Simulation summary

| formula | symmetry | system | experiment | functional | remark | magnetic moment [Bohr magnetons per atom] |
|---|---|---|---|---|---|---|
| Fe5Ru4Si3 | Imm2 | on the lattice of Fe5Co4Si3 | - | optPBE-vdW | - | 0.9 |
| Mn2C | I4/mcm, no. 140 | lattice fixed to that of Mn2B | - | PBEsol | - | 0.3 |
| Mn2Co3Pt4Ni3 | P2/m, no. 10 | (001)-plane biaxial strain: +3% | - | PBEsol | - | 1.3 |
| ZnNi3 | I4/mmm, no. 139 | lattice fixed to that of NbNi3 | - | TM | - | 0.3 |
| BaV3O8 | C2/m, no. 12 | - | - | r2SCAN | - | 0.1 |
| Fe4Co2PtNi3 | Amm2, no. 38 | at 12 gigapascals | - | PBEsol | - | 1.5 |
| TiV2CrN4 | P2/m | - | - | SOGGA | - | 0.3 |
| neptunium trichloride (NpCl3) | P63/m, no. 176 | - | - | AM05+U | - | 1.0 |
| CsTmO2 | R-3m, no. 166 | - | - | OFR2 | - | 0.5 |
| SrBaHfVO6 | F-43m, no. 216 | magnetic moments reversed on every other (001) plane | - | PBEsol | - | 0.0 |
| CrSbF6 | R-3, no. 148 | lattice fixed to that of MoSbF6 | - | HSE03 | - | 0.4 |
| CoCu11 | C2/m | - | - | r2SCAN+rVV10 | - | 0.2 |
| Mn5Pt4Au | P4/mmm | - | - | HSE12s | not the ground state | 2.4 |
| Ti3SnO | Pm-3m | - | - | HSE06 | - | 0.8 |
| LaCo2 | Fd-3m, no. 227 | FM spin arrangement | - | vdW-DF-C09 | doubtful | 0.0 |
| RhMnNi2Se8 | C2/m | - | - | sX-LDA | not the ground state | 0.2 |
| BaSmFe2O5 | P4/mmm, no. 123 | - | - | PBEsol | - | 1.3 |
| HfCo2Sn | P42/mmc, no. 131 | magnetic moments reversed on every other (100) plane | HfCo2Sn (Fm-3m): saturation moment per atom 0.5025 μB (polycrystal, SQUID magnetometry) | PBEsol | doubtful | 0.0 |
| Mn3Sn2Se2 | R-3m, no. 166 | FM spin arrangement | - | WC | - | 0.8 |
| Mn2RuC6As6 | P-31m, no. 162 | - | - | HSE06 | not the ground state | 0.0 |
| RhSi4O10 | P4/ncc, no. 130 | - | - | HSE06+D3 | - | 0.2 |
| Cs2NaFeF6 | Fm-3m, no. 225 | - | - | r2SCAN | - | 0.5 |
| MgVF6 | C2/m, no. 12 | (100)-plane biaxial strain: +1% | - | HSE06 | - | 0.1 |
| BaCaMn4Bi4 | Pm, no. 6 | - | - | HSE06 | not the ground state | 1.7 |